{"formula": "Fr2Au6SeS3", "sg": "Cm", "xc": "r²SCAN", "bulk modulus B [GPa]": 12}
{"formula": "Li3AuSe2", "sg": "R-3c", "xc": "GW (G₀W₀@HSE06)", "calculated VBM–CBM gap [eV]": 3.66}
{"formula": "KAuSe2", "sg": "P4/mbm", "case": "(100) biaxial strain, ε = -2%", "xc": "PET-MAD-S 1.6 (machine-learned potential)", "min. optical phonon freq. at Γ (imag. as negative) [1/cm]": 23.57}
{"formula": "AgAl7", "sg": "Cmmm", "xc": "EAM (force field)", "remark": "without LO-TO splitting", "highest Γ-point phonon frequency [1/cm]": 297}
{"formula": "Cs2PbBrCl2I", "sg": "Imm2", "xc": "r²SCAN", "⟨ε∞⟩": 3.229, "directionally averaged long-wavelength refractive index": 1.797}
{"formula": "LuSH", "sg": "P-6m2", "xc": "SCAN", "calculated VBM–CBM gap [eV]": 1.85}
{"formula": "GaAl3N4", "sg": "C2/m", "xc": "HSE12", "calculated VBM–CBM gap [eV]": 5.09, "experimental value": "Al0.75Ga0.25N (alloy, wurtzite, P63mc): band gap 5.25 eV (film, 300 K, deep-UV photoluminescence)"}
{"formula": "LaNiRuSn2", "sg": "I-4m2", "xc": "GGA-PBEsol", "min. optical phonon freq. at Γ (imag. as negative) [1/cm]": 81.03, "phonon-limited in-plane resistivity ρab at 300 K [μΩ-cm]": 56.50, "c-axis resistivity due to electron-phonon scattering at 300 K [μΩ-cm]": 29.38, "dimensionless electron–phonon coupling λel-ph": 0.430, "300 K electron mean free path [nm]": 4.280}